PBEsol predicts that HfNbNO3 [P21] (-1.5% biaxial strain in the (001) plane) has an atomic volume of 10.8 Å3/atom.

In experiments on unstrained InP (F-43m), the volume is 25.41 Å³/atom (diffraction). PBE+D4 predicts that zinc blende InP [F-43m, No. 216] (+2% biaxial strain parallel to (001)) has an atomic volume of 26.0 Å3/atom.

Experimentally, CaCd2As2 (P-3m1) has a volume of 23.99 Å³/atom (diffraction). PBEsol gives CaCd2As2 [P-3m1, No. 164] an atomic volume of 23.6 Å3/atom.

PET-OMat-S (machine-learned potential) gives Bi2FeAlO6 [C2/m, No. 12] an atomic volume of 12.0 Å3/atom.

r²SCAN predicts that ZrNbN2 [R-3m, No. 166] has an atomic volume of 11.4 Å3/atom.

PBE predicts that RuNiAl2 [P4/mmm, No. 123] (+1.2% strain applied along the [001] axis) has an atomic volume of 13.0 Å3/atom.

Measurements on Sb2O5 (C2/c) find a volume of 11.37 Å³/atom (diffraction). MACE-MPA-0 (machine-learned potential) gives Sb2O5 [Cmmm, No. 65] an atomic volume of 14.2 Å3/atom.

PBEsol predicts that Cr2HF [P-4m2, No. 115] (remark: not the ground state) has an atomic volume of 10.3 Å3/atom.

r²SCAN gives Ge2Si [P3m1, No. 156] (+2% strain applied along the [11-20] axis) an atomic volume of 22.1 Å3/atom.

PBE+D3(BJ) gives Cs6O2BrI [P4/mmm] an atomic volume of 40.5 Å3/atom.

PBE predicts that ZrFeAl [Amm2] has an atomic volume of 15.9 Å3/atom.

SevenNet-0 (machine-learned potential) gives Pb2ZrRuO6 [P4/mmm, No. 123] an atomic volume of 13.9 Å3/atom.

SevenNet-l3i5+D3(BJ) (machine-learned potential) gives Sr2HfTiO6 [I4/m] (-0.5% biaxial strain in the (001) plane) an atomic volume of 12.7 Å3/atom.

Measurements on IrSi (Pnma) find a volume of 13.99 Å³/atom (diffraction). r²SCAN gives IrSi [Pm-3m] an atomic volume of 13.3 Å3/atom.

As measured, NaBr (Fm-3m) has a volume of 26.64 Å³/atom (diffraction). revPBE predicts that NaCl-type NaBr has an atomic volume of 29.5 Å3/atom.

r²SCAN gives SrMg2PAs [P4mm] an atomic volume of 27.1 Å3/atom.

rev-vdW-DF2 predicts that CdGeS2 [I4/mcm, No. 140] (+1.2% biaxial strain parallel to (001)) has an atomic volume of 26.5 Å3/atom.

SevenNet-l3i5 (machine-learned potential) gives Ag2Cu3Se4 [P-43m] an atomic volume of 22.1 Å3/atom.

PET-MAD-S 1.6 (machine-learned potential) gives Hf2Ti2CN3 [Cm, No. 8] (+1.6% biaxial strain parallel to (001)) an atomic volume of 11.1 Å3/atom.

Measurements on Pb2MnO4 (P-421c) find a volume of 14.98 Å³/atom (diffraction). PBEsol predicts that Pb2MnO4 [Fmmm, No. 69] has an atomic volume of 13.0 Å3/atom.

SevenNet-l3i5 (machine-learned potential) gives ScLuTi2O6 [P-3m1] an atomic volume of 12.0 Å3/atom.

PBEsol+D3 gives BiSbSe2Te [R3m, No. 160] an atomic volume of 28.2 Å3/atom.

As measured, W (Im-3m) has a volume of 15.85 Å³/atom (298 K, diffraction). GFN1-xTB (tight binding) gives face-centered cubic W an atomic volume of 16.8 Å3/atom.

r²SCAN predicts that SnZnSi2O6 [C2/c, No. 15] has an atomic volume of 13.3 Å3/atom.